{"compound": "Sr3InN", "space_group": "Pm-3m", "method": "LDA", "total magnetic moment per atom [Bohr magnetons per atom]": 0.00}
{"compound": "KBiOSe", "space_group": "P4/nmm", "method": "HSE06", "theoretical minimum vertical gap between the valence and conduction bands [eV]": 1.31, "crystal density [g/cm3]": 5.76, "energy relative to the most stable decomposition products [meV/atom]": 114}
{"compound": "KMoAsO6", "space_group": "Ima2", "system": "no spin", "observed": "KMoAsO6 (Pnma): volume 13.70 Å³/atom (293 K, diffraction)", "method": "r²SCAN", "atomic volume [Å³/atom]": 13.6}
{"compound": "BaLaON", "space_group": "Cc", "method": "GW (G₀W₀@r2SCAN)", "theoretical band gap [eV]": 2.22}
{"compound": "NaZrReH6", "space_group": "R3m", "method": "r²SCAN", "atomic volume [Å³/atom]": 9.1}
{"compound": "K2Li2Be3F10", "space_group": "P2_12_12", "method": "r2SCAN+rVV10", "crystal density [g/cm3]": 1.91, "E_coh [eV atom⁻¹]": 4.85}
{"compound": "Lu3Pd2CuAl3", "space_group": "P-62m", "method": "r²SCAN", "atomic volume [Å³/atom]": 18.5}
{"compound": "Li3ZrN2", "space_group": "R-3m", "method": "r²SCAN", "E_f [eV atom⁻¹]": -1.03}